Calculated properties

Calculations on LiAlSe2 (I-42d, No. 122) with hybrid DFT (HSE06) yield a calculated electronic band gap of 3.95 eV. In experiments on LiAlSe2 (Pna21), the band gap is 3.6 eV (powder, optical band gap).
Calculations on CoAg2AuIn2 (P-4m2, No. 115) (on the lattice of CoPd2AuIn2) with hybrid DFT (HSE06) yield a calculated electronic band gap of 0.00 eV.
Calculations on Ni5CuSb2 (R3m, No. 160) (R3m order with 25% unlike pairs) with optPBE-vdW yield a calculated electronic band gap of 0.00 eV.
Calculations on HfV2N2 (Immm, No. 71) with DFT (PBEsol) yield a calculated electronic band gap of 0.00 eV.
Calculations on pyrite-type SiN2 (+2.4% biaxial strain in the (001) plane, other dimensions held) with DFT (r2SCAN) yield a calculated electronic band gap of 5.39 eV.
Calculations on YIrAgAl5 (C2/m) (+1% uniaxial strain along [010]) with DFT (PBEsol) yield a calculated electronic band gap of 0.00 eV.
Calculations on Pb2SnO4 (I4/mmm, No. 139) (at 12 GPa) with hybrid DFT (HSE06) yield a calculated electronic band gap of 2.98 eV.
Calculations on BaSrFe2O6 (P4/mmm) with hybrid DFT (HSE06) yield a calculated electronic band gap of 0.00 eV.
Calculations on Cs2HfClBr5 (I4mm, No. 107) with vdW-DF3-opt1 yield a calculated electronic band gap of 3.21 eV.
With vdW-DF-cx, we obtain for Sn4S6SeTe (P3m1, No. 156) (on the lattice of Zr4S6SeTe) a calculated electronic band gap of 0.00 eV.
With DFT (r2SCAN), we obtain for Mg2ScWO6 (R3, No. 146) (R3 order with 25% unlike pairs) a calculated electronic band gap of 0.00 eV.
Calculations on C4H5BrN2O (P-1, No. 2) (at 2 GPa) with HSE12+SOC yield a calculated electronic band gap of 5.15 eV.